First-principles data

[WC] TaNi₃ in Pm-3m: calculated energy gap = 0.0 eV
[DFT-LDA] Zr₃Bi₂P in Cmcm (remark: doubtful: it includes the strain energy of another functional's geometry): ΔH_f = -0.7 eV atom⁻¹
[CHGNet 0.3.0 (machine-learned potential)] Mg₅PdIn₂ in I4/mmm: volume per atom = 20 Å³ per atom
[HSE06 hybrid DFT] wolframite-type MgWO4 in P2/c, +1% biaxial strain in the (001) plane: volume per atom = 11 Å³ per atom; vs experiment: unstrained MgWO4 (P2/c): volume 11.00 Å³/atom (diffraction)
[SevenNet-0 (machine-learned potential)] Ti₂V₃Rh in R-3m: elastic tensor component C44 = 29.08 GPa, Poisson's ratio from the Hill-averaged bulk and shear moduli = 0.405, polycrystalline longitudinal elastic wave velocity v_l = 5.600 km s⁻¹, polycrystalline shear wave velocity = 2.234 km s⁻¹, elastic-constant Debye temperature T_D = 305.0 K
[r2SCAN meta-GGA] MgLaFe in C2/m, external pressure of 2 GPa: volume per atom = 23 Å³ per atom
[DFT-LDA] A15 Ta₃Au in Pm-3n, ε_[110] = -1.2%, uniaxial: DOS within ~0.2 eV of E_F = 1.476 states/eV per atom
[MGGAC] SrCu3Ge4O12 in Im-3: maximum site-projected spin moment = 0.711 μ_B
[r2SCAN+rVV10] UCo₂Ni₂In in C222₁: volume per atom = 14 Å³ per atom
[HSE06 hybrid DFT] MgAg₂SiTe₄ in I-42m, ε_[110] = -1.5%, uniaxial: average Poisson strain = 0.517 %
[DFT-LDA] CrVZrN₃ in P3m1: elastic tensor component C13 = 213.3 GPa, elastic tensor component C33 = 441.9 GPa, elastic tensor component C44 = 198.2 GPa, maximum site-projected spin moment = 1.733 μ_B, MAE (positive for easy axis) = -0.006 meV per atom, MCA energy density (+ easy axis, − easy plane) = -0.097 MJ/m³
[PET-MAD-S 1.6 (machine-learned potential)] Rb₂PbBr₄ in C2/m (remark: doubtful: it relaxed to a cell whose proportions differ from the given one's by over 8%): volume per atom = 38 Å³ per atom